IrAuY2 (space group Fm-3m, cubic) by PET-MAD-S 1.6 (machine-learned potential) => mean atomic volume 21.5 Å^3/atom
MoTa3N2 (space group P3m1, trigonal) by r2SCAN => mean atomic volume 13.1 Å^3/atom
CdCu2SiO4 (space group Ama2, orthorhombic) by MACE-MPA-0 (machine-learned potential) => mean atomic volume 12.6 Å^3/atom
KYHfTiO6 (space group F-43m), at 2 GPa by HSE06 => mean atomic volume 12.4 Å^3/atom
Pb2VO4 (space group I4/mmm) by MACE-MPA-0 (machine-learned potential) => mean atomic volume 14.3 Å^3/atom
Sn2SiGeO8 (space group I-4m2) by SevenNet-l3i5+D3(BJ) (machine-learned potential) => mean atomic volume 11.3 Å^3/atom
CuMn4V5 (space group P4/mmm, tetragonal), at p = 6 GPa by r2SCAN => mean atomic volume 11.6 Å^3/atom
delta-WN (space group P-6m2) by optB88-vdW => mean atomic volume 10.5 Å^3/atom; vs lab value: volume 10.23 Å³/atom (diffraction)